Task: estimate the rev-vdW-DF2 result for SnSiO3 (space group Cmcm).
Answer: volume 11.5 Å³/atom

Task: estimate the MACE-MPA-0 (machine-learned potential) result for Cu2FeSiSe4 (space group Fmm2) (remark: not the ground state).
Answer: volume 21.6 Å³/atom

Q: What does SevenNet-0 (machine-learned potential) give for In2Al3P2As3 (space group Imm2)?
A: The volume is 24.5 Å³/atom.

Task: estimate the HSE result for CuCd2GaTe3S (space group Cm).
Answer: volume 28.8 Å³/atom

Q: What does GGA-PBEsol give for Pb8S2Te5Se (space group P2/m)?
A: The volume is 30.5 Å³/atom.

Task: estimate the MACE-MPA-0 (machine-learned potential) result for YHOS (space group P21/m).
Answer: volume 15.9 Å³/atom

Task: estimate the MACE-MPA-0 (machine-learned potential) result for Mo3FeS4 (space group P-1).
Answer: volume 16.7 Å³/atom
When it is measured, the volume is 16.79 Å³/atom (diffraction).

Q: What does r²SCAN give for MoWRu6Ge8 (space group R3)?
A: The volume is 14.6 Å³/atom.

Task: estimate the EAM (force field) result for Ta3W3Mo (space group R3m).
Answer: volume 16.6 Å³/atom

Q: What does r²SCAN+rVV10 give for Sr3PdCu (space group P21/m)?
A: The volume is 32.6 Å³/atom.

Q: What does r²SCAN give for Ti5Mn4Cu (space group P4/mmm) (remark: doubtful)?
A: The volume is 13.8 Å³/atom.

Task: estimate the PET-OMAD-S (machine-learned potential) result for Ti6Bi2N (space group P-3m1).
Answer: volume 16.3 Å³/atom

Q: What does HSE give for ZnCoTe2O6 (space group P21/c)?
A: The volume is 12.2 Å³/atom.

Task: estimate the GGA-PBEsol result for NiPt5Al2 (space group I4/mmm).
Answer: volume 14.0 Å³/atom

Q: What does GGA-PBEsol give for SrRhAs (space group P213)?
A: The volume is 22.7 Å³/atom.

Task: estimate the MACE-MPA-0 (machine-learned potential) result for Ti5Ni6Al (space group Immm).
Answer: volume 13.3 Å³/atom